DFT results

When W_Ge in rutile germanium oxide (space group P42/mnm, tetragonal) (1 in 16) is calculated with DFT (r2SCAN) (remark: doubtful), the largest spin moment on one atom is 0.990 μB.
When FeCaOSe (space group Pnma, orthorhombic) is calculated with DFT (r2SCAN), the largest spin moment on one atom is 3.175 μB. As measured, FeCaOSe (Cmc21) has an ordered moment of 3.52 μB (for Fe, 5 K, powder neutron diffraction).
We ran DFT (r2SCAN) on Sb_Te in manganese(II) telluride (MnTe) (space group I-4m2, tetragonal) (1 in 16) (remark: doubtful) and found that its largest spin moment on one atom is 4.346 μB.
We ran r2SCAN+D3(BJ) on cesium hexafluoroiridate(IV) (Cs2IrF6) (space group Fm-3m, cubic) and found that its largest spin moment on one atom is 0.572 μB.